Within DFT-PBEsol, the (10-11) In4Te3 surface (R-3m, #166) (thickness t = 3.7 Å) (remark: doubtful) is found to have a DOS near EF (about ±0.2 eV) of 0.470 states/eV per atom. Within MACE-MPA-0 (machine-learned potential), AlGaInO6Sc (Cm, #8) is found to have a transverse sound velocity vt of the polycrystalline aggregate of 3.683 km/s and an elastic-constant Debye temperature TD of 532.2 K. The point defect Ni_Cu in CuPSr (P63/mmc, #194) (doped with 25% nickel) was studied in DFT-PBEsol, where its length of lattice vector a equals 4.006 angstrom, its lattice parameter c equals 8.561 angstrom, its average nearest-neighbor distance at the 3-coordinate dopant site equals 2.313 angstrom and its atomic volume change ΔΩ/Ω0 equals -1.098 %. Within DFT (LDA), a neutral Ag vacancy in AgPb (Pm-3m) (32-atom cell, Ag-rich) (remark: doubtful: it includes the strain energy of another functional's geometry) is found to have a formation energy E_f of 0.2 eV. A (001) film of MoPt (about 10 Å thick ({10-10} on the underlying hexagonal axes), with Ir for the outermost Pt) was studied in DFT (LDA) (remark: doubtful), where its dNN between a substituted site and the rest of the film equals 2.595 angstrom. Within DFT-PBE, the (11-20) L11 CoPt surface (thickness t = 8.1 Å) is found to have a DOS near EF (about ±0.2 eV) of 1.301 states/eV per atom, a spin polarization around the Fermi energy of -71.40 % and a largest local magnetic moment (spin contribution) of 2.042 Bohr magnetons. A free-standing 2D crystal of BiSbSe2Te was studied in PBE0@PBE, where its ionization potential equals 6.3 eV. LiN3Na2O6 (Imm2, #44) was studied in DFT-PBEsol (remark: doubtful: it includes the strain energy of another functional's geometry), where its energy of mixing ΔE_mix (reference states: NaNO2 and LiNO2, both in space group Imm2) equals 11.84 meV/atom. Within DFT-PBEsol, the point defect Ge_P (next to 1 Al and 3 Ga) in AlGa2P2Sb (P3m1, #156) (1/8 substitution) (remark: doubtful: it includes the strain energy of another functional's geometry) is found to have an energy of substitution of 1.0 eV. the (11-20) CSTl2V surface (P-6m2, #187) (thickness t = 6.9 Å) was studied in DFT-r2SCAN (remark: doubtful), where its DOS near EF (about ±0.2 eV) equals 0.252 states/eV per atom and its spin polarization around the Fermi energy equals 84.66 %. Within DFT (LDA), the (11-20) CrCuSe2 surface (R3m, #160) (thickness t = 7.3 Å) (remark: doubtful) is found to have a DOS near EF (about ±0.2 eV) of 0.303 states/eV per atom and a spin polarization around the Fermi energy of 49.67 %. Within DFT-HSE06, a neutral Se-on-Hf antisite in a sheet of Hf3TiSe8 (36-atom cell) is found to have an ionization potential of 6.0 eV. Within PBEsol+D3(BJ), the (11-20) AlInPSb surface (R3m, #160) (thickness t = 6.4 Å) (remark: doubtful: it includes the strain energy of another functional's geometry) is found to have a surface energy σ of 0.9 J m-2. AsNRu (Pmn21, #31) was studied in LDA+SOC (remark: doubtful), where its DOS near EF (about ±0.2 eV) equals 0.111 states/eV per atom. Within DFT-PBE, the (010) surface of TiO2 (Pnma) (3.8 Å film) is found to have a conduction band minimum below the vacuum level of 4.2 eV. Measurements on TiO2 (rutile, P42/mnm) find an electron affinity of 3.9 eV (approximate). the (110) beta-O7Si2Y2 surface (C2/m, #12) (thickness t = 5.4 Å) was studied in DFT-PBEsol, where its theoretical minimum vertical band gap equals 3.773 eV. Within r2SCAN+rVV10, the point defect As_Se in PdSe2 (Pbca, #61) (1/16 substitution) is found to have a DOS near EF (about ±0.4 eV) of 0.524 states/eV per atom. Within DFT-PBE, the point defect V_Ge^{×} (site 2 of 6) in ordered Si0.5Ge0.5 (Cm, #8) (36-atom cell, Ge-rich growth conditions) (remark: doubtful: it includes the strain energy of another functional's geometry) is found to have a formation energy E_f of 2.5 eV. The point defect Sb_Ge (4-fold site) in CGe3 (C2/m, #12) (doped with 8.33% antimony) was studied in DFT-PBE, where its DOS near EF (about ±0.4 eV) equals 0.166 states/eV per atom. Within DFT-PBEsol, the point defect Al_Ge (site 2 of 2) in Ge2Sb2Te5 (Cm, #8) (1/8 substitution) is found to have a length of lattice vector a of 13.31 angstrom, a lattice constant b of 6.044 angstrom, a lattice parameter c of 9.409 angstrom, an average nearest-neighbor distance at the 6-coordinate dopant site of 2.867 angstrom and an atomic volume change ΔΩ/Ω0 of -0.704 %. Within HSE06@PBE, the (110) surface of chalcopyrite LiInTe2 (I-42d) (6.9 Å film) is found to have a conduction band minimum below the vacuum level of 3.6 eV. Within PBE+D3(BJ), a free-standing 2D crystal of MoSe4Ti (Pmma, #51) (4 monolayers) is found to have a mean nearest-neighbor separation of 2.530 angstrom, a thickness d from the bottommost to the topmost atom of 22.12 angstrom and an average spacing between neighboring layers of 6.257 angstrom. The (010) surface of PdTeSe (C2/m) (7.9 Å film) was studied in DFT-PBE, where its surface energy σ equals 0.6 J m-2. A free-standing 2D crystal of MoNbS6W (Cm, #8) (1-layer-thick film) was studied in PBE+D3(BJ), where its DOS near EF (about ±0.2 eV) equals 0.380 states/eV per atom. Within PBE+D3(BJ), a free-standing 2D crystal of BiS3Sb (R3m, #160) (2 monolayers) is found to have a cleavage energy of 0.4 J m-2. PdSi (P4/nmm, #129) was studied in DFT-PBE, where its length of lattice vector a equals 3.398 angstrom, its lattice parameter c equals 5.041 angstrom, its theoretical density equals 7.676 g/cm³, its mean nearest-neighbor separation equals 2.474 angstrom and its shortest interatomic contact equals 2.474 angstrom. Measurements on PdSi (MnP type, Pnma) find a density of 7.693 g/cm³ (X-ray density). A free-standing 2D crystal of CdCl2 (R-3m, #166) (3 monolayers) was studied in PET-OMat-S+D3(BJ) (machine-learned potential), where its cleavage energy equals 0.2 J m-2. Within DFT-PBEsol, Rh is found to have a volume per atom of 14 Å^3/atom. As measured, it has a volume of 13.75 Å³/atom (diffraction). Within DFT-PBEsol, the (100) AsInPt2 surface (Pmn21, #31) (thickness t = 5.6 Å) is found to have a mean nearest-neighbor separation of 2.522 angstrom, a vertical distance between the film's topmost and bottommost nuclei of 3.810 angstrom and a shortest interatomic contact of 2.456 angstrom. KO3Pd2 (R-3m, #166) was studied in DFT-r2SCAN, where its length of lattice vector a equals 6.127 angstrom and its lattice parameter c equals 18.38 angstrom. Measurements on it find a = 6.073, c = 18.777 Å (powder X-ray diffraction). Within PET-OMat-S (machine-learned potential), AlN7Sc4Y2 (Imm2, #44) is found to have a volume per atom of 12 Å^3/atom. TaWS2Se2 (P3m1) was studied in PBE+D3(BJ), where its DOS near EF (about ±0.4 eV) equals 0.353 states/eV per atom.